Computed values

SevenNet-l3i5 (machine-learned potential) run on La-Y compound LaY in P-6m2, No. 187 (remark: without LO-TO splitting) finished: top zone-centre optical mode = 82 cm⁻¹
PET-MAD-S 1.6 (machine-learned potential) run on Mo2GeSi3 in Amm2, No. 38 (remark: without LO-TO splitting) finished: top zone-centre optical mode = 397 cm⁻¹
MACE-MPA-0 (machine-learned potential) run on InGaNAs in P3m1, No. 156 (remark: without LO-TO splitting) finished: top zone-centre optical mode = 430 cm⁻¹
SevenNet-l3i5 (machine-learned potential) run on scandium indium aluminum nitride Sc3InAlN5 in I4mm, No. 107 (remark: without LO-TO splitting) finished: top zone-centre optical mode = 736 cm⁻¹
PBEsol run on VGeO4 in Cmmm, No. 65 (remark: without LO-TO splitting) finished: top zone-centre optical mode = 798 cm⁻¹
PET-OMat-S+D3(BJ) (machine-learned potential) run on Hg5Se2Te3 in C2, No. 5 (remark: without LO-TO splitting) finished: top zone-centre optical mode = 164 cm⁻¹
PET-OMAD-S (machine-learned potential) run on Ta6C5Si in C2/m, No. 12 (remark: without LO-TO splitting) finished: top zone-centre optical mode = 676 cm⁻¹
SevenNet-0 (machine-learned potential) run on Sr-La compound SrLa in P-6m2, No. 187 (remark: without LO-TO splitting) finished: top zone-centre optical mode = 77 cm⁻¹
PBEsol run on Li-In-Ga compound Li3InGa in R3m, No. 160 (remark: without LO-TO splitting) finished: top zone-centre optical mode = 373 cm⁻¹
PBE+D3(BJ) run on InGaSSe in R3m, No. 160 (remark: without LO-TO splitting) finished: top zone-centre optical mode = 305 cm⁻¹
PET-OMAD-S+D3(BJ) (machine-learned potential) run on scandium indium nitride Sc5InN6 in C2/m, No. 12 (remark: without LO-TO splitting) finished: top zone-centre optical mode = 637 cm⁻¹
EAM (force field) run on Ag-Cu-Al compound AgCuAl in P3m1, No. 156 (remark: without LO-TO splitting) finished: top zone-centre optical mode = 260 cm⁻¹
PBEsol run on ruthenium gallium phosphide Ru2GaP in P2_1, No. 4 (remark: without LO-TO splitting) finished: top zone-centre optical mode = 441 cm⁻¹
MACE-MPA-0 (machine-learned potential) run on Ge2NPO in Cc, No. 9 (remark: without LO-TO splitting) finished: top zone-centre optical mode = 618 cm⁻¹
MACE-MPA-0 (machine-learned potential) run on tantalum gallium arsenide TaGaAs in C2, No. 5 (remark: without LO-TO splitting) finished: top zone-centre optical mode = 199 cm⁻¹
PBEsol run on lithium silver tantalum telluride LiAgTa2Te6 in C2/m, No. 12 (remark: without LO-TO splitting) finished: top zone-centre optical mode = 446 cm⁻¹
PBE run on IrCuAl4 in I422 (remark: without LO-TO splitting) finished: top zone-centre optical mode = 337 cm⁻¹
PET-MAD-S 1.6+D3(BJ) (machine-learned potential) run on indium gallium arsenide In4GaAs5 in Imm2, No. 44 (remark: without LO-TO splitting) finished: top zone-centre optical mode = 245 cm⁻¹ [experimental value: In0.8Ga0.2As (alloy, F-43m): highest zone-centre phonon 250 cm⁻¹ (far-infrared reflectivity)]
SevenNet-0 (machine-learned potential) run on Rh-Cu compound RhCu in P-6m2, No. 187 (remark: without LO-TO splitting) finished: top zone-centre optical mode = 242 cm⁻¹
SevenNet-l3i5 (machine-learned potential) run on Ga-Al-Bi compound GaAlBi2 in P3m1, No. 156 (remark: without LO-TO splitting) finished: top zone-centre optical mode = 202 cm⁻¹
PET-MAD-S 1.6 (machine-learned potential) run on Pb-Sn compound PbSn4 in I-4m2, No. 119 (remark: without LO-TO splitting) finished: top zone-centre optical mode = 175 cm⁻¹
PBEsol run on cadmium mercury zinc telluride CdHgZnTe3 in Imm2, No. 44 (remark: without LO-TO splitting) finished: top zone-centre optical mode = 172 cm⁻¹
rev-vdW-DF2 run on TaSnS2Se2 in Pm, No. 6 (remark: without LO-TO splitting) finished: top zone-centre optical mode = 344 cm⁻¹
MACE-MPA-0+D3(BJ) (machine-learned potential) run on BiSbSe2Te in R3m (remark: without LO-TO splitting) finished: top zone-centre optical mode = 189 cm⁻¹ [experimental value: highest zone-centre phonon 186.6 cm⁻¹ (5 K, polarised Raman scattering)]
PBEsol run on WMoSi4 in Cmmm (remark: without LO-TO splitting) finished: top zone-centre optical mode = 442 cm⁻¹
MACE-MPA-0 (machine-learned potential) run on lanthanum yttrium phosphide LaY3P4 in I4/mmm, No. 139 (remark: without LO-TO splitting) finished: top zone-centre optical mode = 269 cm⁻¹
PBEsol run on Ag-Cu-Sn compound AgCu2Sn in Pmn2_1, No. 31 (remark: without LO-TO splitting) finished: top zone-centre optical mode = 196 cm⁻¹
PBEsol run on Ca2SbCl in P3m1, No. 156 (remark: without LO-TO splitting) finished: top zone-centre optical mode = 238 cm⁻¹
PBE run on BaYbPBr in R3m (remark: without LO-TO splitting) finished: top zone-centre optical mode = 229 cm⁻¹
LDA run on Al3AsSb2 in Imm2 (remark: without LO-TO splitting) finished: top zone-centre optical mode = 348 cm⁻¹
MACE-MPA-0 (machine-learned potential) run on TiNbN2 in P-6m2 (remark: without LO-TO splitting) finished: top zone-centre optical mode = 629 cm⁻¹
PBEsol run on Ga3Al2P3As2 in Imm2, No. 44 (remark: without LO-TO splitting) finished: top zone-centre optical mode = 435 cm⁻¹